Calculated properties

Q: What does r2SCAN meta-GGA give for Sc2FeC2 (C2/m)?
A: The power reflection coefficient at 589 nm is 41.77 %, the n at 589 nm is 2.713, the k (589 nm) is 2.202, the n at 193 nm is 1.637 and the k (193 nm) is 1.695.

Task: estimate the TASK result for PAt3 (R-3) (+1.5% biaxial strain in the (0001) plane).
Answer: electron effective mass m* 0.39 m_0

As measured, Ni3Al (Pm-3m) has a C12 of 147.9 GPa (single crystal, 300 K), a C44 of 125.8 GPa (cubic L12, single crystal), an ordered moment of 0.075 μB (cubic Cu3Au type (L1_2), for Ni, magnetisation) and a Poisson's ratio of 0.308 (γ', polycrystalline average).
Task: estimate the BEEF-vdW result for γ′-Ni3Al (Pm-3m).
Answer: stiffness matrix element C12 143.5 GPa, stiffness matrix element C44 125.8 GPa, largest atomic spin magnetic moment 0.259 μB, Poisson's ratio (Voigt–Reuss–Hill average) 0.294, aggregate compressional wave velocity V_P 6.197 km/s and transverse elastic wave velocity in the polycrystal 3.346 km/s

Task: estimate the r2SCAN meta-GGA result for monoclinic GaIn2B2N5 (#8) (remark: doubtful).
Answer: hole effective mass (harmonic mean over directions) 1.156 m_0

Task: estimate the MS-B86bl result for trigonal Al3InSb3As (#156) (-1% biaxial strain in the (11-20) plane).
Answer: E_strain 1.898 meV per atom and average in-plane stress (tensile positive) -1.060 GPa

Task: estimate the DD-r2SCANH result for tetragonal MoRb2OCl5 (#107) (-1% biaxial strain in the (110) plane).
Answer: net magnetization 0.11 μ_B/atom

Q: What does GGA-PBEsol give for cubic Ga4V (#229) (on the lattice of MnGa4)?
A: The mean NN distance is 2.397 Å and the avg. NN distance at the V site (8 neighbors) is 2.397 Å.

Task: estimate the HSE03 result for tetragonal Ru8Mo (#139).
Answer: cell volume per atom 13.5 Å3/atom